Task: estimate the DFT (PBE) result for Sn2HfGeN4 (Cm).
Answer: shortest bond length from Hf to its first coordination sphere 2.037 angstrom and longest Hf bond length in the first coordination shell 2.094 angstrom

Q: What does DFT (r2SCAN) give for Y2Mn2S7 (Fd-3m) (spins ferromagnetic)?
A: The magnetization M is 0.5 μB per atom.

Task: estimate the DFT (PBE) result for PbTi2SnO6 (P4/mmm) (remark: doubtful: it includes the strain energy of another functional's geometry).
Answer: enthalpy of formation -2.2 eV per atom

Task: estimate the PET-OMat-S (machine-learned potential) result for In2GaP3 (I-4m2).
Answer: B0 63 GPa

Q: What does GW (G0W0 from PBE) give for ordered Mg0.5Zn0.5Te (P3m1)?
A: The theoretical direct band gap is 2.154 eV.

Q: What does DFT (PBEsol) give for MoN (P63/mmc) (+4.5% shear strain between [11-20] and [1-100])?
A: The DOS within ~0.2 eV of EF is 0.387 states/eV per atom, the energy relative to the unstrained structure is 13.55 meV/atom and the tangential stress is 9.481 GPa.

Q: What does PET-OMat-S (machine-learned potential) give for Mg2ZnO3 (P3m1) (-2.4% biaxial strain in the (0001) plane, other dimensions held)?
A: The energy relative to the unstrained structure is 12.95 meV/atom and the average in-plane stress (tensile positive) is -7.500 GPa.

Task: estimate the DFT (PBEsol) result for SiC (P3m1).
Answer: atomic volume 10 Å³/atom
Experiment gives SiC (R3m) a volume of 10.35 Å³/atom (diffraction).